Computed values

r2SCAN+D3(BJ) gives tellurium-site chlorine in Mo2Se3Te (P-6m2) (1/6 substitution) a calculated maximum gap around the Fermi energy of 0.601 eV and a calculated energy gap between occupied and unoccupied states of 0.000 eV. When Mo2Se3Te (alloy, P63/mmc) is measured, the optical gap is 1.42 eV (1 layer, photoluminescence peak).

PET-MAD-S 1.6 (machine-learned potential) predicts that francium-site barium in Fr2AgAsBr6 (Fm-3m) (1/8 substitution) has a substitution energy E_sub of -1.14 eV.